Computed values

Compound; Symmetry; Case; Theory; Remark; Result; experiment
Al3B3P4As2; P3m1; -; PET-OMAD-S (machine-learned potential); -; energy of formation -0.15 eV/atom; -
Pd; Fm-3m; -; mBEEF; -; volume 14.7 Å³/atom; volume 14.75 Å³/atom (diffraction)
Hf2Pb; I4/mmm; -; r2SCAN+SOC; -; volume 22.3 Å³/atom; -
Nb2Ru; I4/mmm; -; GGA-PBEsol; -; volume 16.2 Å³/atom; -
Bi2GeO5; Cmc21; -; GGA-PBEsol; -; "mean electronic relative permittivity 5.433; long-wavelength refractive index (mean over directions) 2.331"; -
SrZn2In; F-43m; -; PET-OMAD-S (machine-learned potential); -; energy of formation -0.09 eV/atom; -
SrAuNiZn; R3m; -; MACE-MPA-0 (machine-learned potential); -; bulk modulus 51 GPa; -
Be2Zn3SSe4; R3m; -; r2SCAN+D3(BJ); -; hole mass (harmonic mean over directions) 0.431 m_e; -
ZrRuNiMg; F-43m; -; r2SCAN+rVV10; -; energy of formation -0.34 eV/atom; -
HfTiGe2Te2; P4mm; -; GGA-PBEsol; -; "shear modulus (Hill average) 68.44 GPa; Young's modulus (Hill average) 167.8 GPa; elastic constant C11 171.4 GPa; elastic constant C12 74.31 GPa; elastic constant C13 66.91 GPa; elastic constant C33 160.5 GPa"; -
GaWCN; P3m1; -; GGA-PBEsol; -; "elastic constant C13 128.0 GPa; elastic constant C33 466.6 GPa; elastic constant C44 31.54 GPa; Drude plasma energy (mean over directions) 3.421 eV; Drude plasma energy (in the basal plane) 3.294 eV; Drude plasma energy (along c) 3.661 eV"; -
HfPtS3Te; P3m1; -; GGA-PBEsol; doubtful: it includes the strain energy of another functional's geometry; energy of formation -0.85 eV/atom; -
CuO; P42/mmc; -; r²SCAN; -; phonon-limited resistivity at 300 K 36.0 μΩ cm; -
Hf3S3Se2Te; P3m1; +0.75% biaxial strain in the (0001) plane; r2SCAN+D3(BJ); -; "density of states within about 0.2 eV of the Fermi level 0.141 states/eV per atom; energy relative to the unstrained cell 1.298 meV/atom; mean in-plane stress, positive in tension 1.094 GPa"; -
Ba3Ca; Fm-3m; -; GGA-PBEsol; -; phonon-limited resistivity at 300 K 102.3 μΩ cm; -
BaNiZn; P-6m2; -; r²SCAN; -; "resistivity times mean free path, ρλ (in the basal plane) 19.50 10⁻¹⁶ Ω m²; resistivity times mean free path, ρλ (along c) 26.41 10⁻¹⁶ Ω m²"; -
Cu2SnSeTe2; Cmc21; -; r²SCAN; "metallic, and in good metals electrons carry most of the heat; the lattice part leaves out scattering by electrons, so may be too high"; "lowest optical phonon at the zone centre (negative if imaginary) 35.04 cm⁻¹; mean lattice thermal conductivity at 300 K 5.511 W/(m K); mean lattice thermal conductivity at 300 K with a single isotope of each element 5.590 W/(m K)"; -
YAl2; P63/mmc; -; PET-OMat-S (machine-learned potential); -; volume 20.4 Å³/atom; -
ordered Sn0.6Ge0.4S2; P-3m1; -; rVV10; -; energy of formation -0.39 eV/atom; -
alpha-Bi2SeO5; Aem2; -0.8% biaxial strain in the (100) plane; rVV10; without LO-TO splitting; top optical phonon 745 cm-1; -
Co3PdMn4; Im-3m; on the lattice of Co3NiMn4; LDA; -; net moment 2.05 μB/atom; -
Ga4Al2BP7; R3m; -; PET-OMAD-S (machine-learned potential); -; "elastic constant C44 41.82 GPa; Poisson's ratio (Hill average) 0.270; Vickers hardness (empirical estimate) 7.043 GPa; longitudinal speed of sound in a polycrystal 6.493 km/s; transverse speed of sound in a polycrystal 3.644 km/s; elastic Debye temperature 453.1 K"; -
Ca2BiSb2; Immm; +1.2% biaxial strain in the (100) plane; PBEsol+D3(BJ); -; volume 28.3 Å³/atom; -
AlP2; P6/mmm; -; r²SCAN; -; "density of states within about 0.2 eV of the Fermi level 0.399 states/eV per atom; mean Fermi velocity 12.04 10⁵ m/s"; -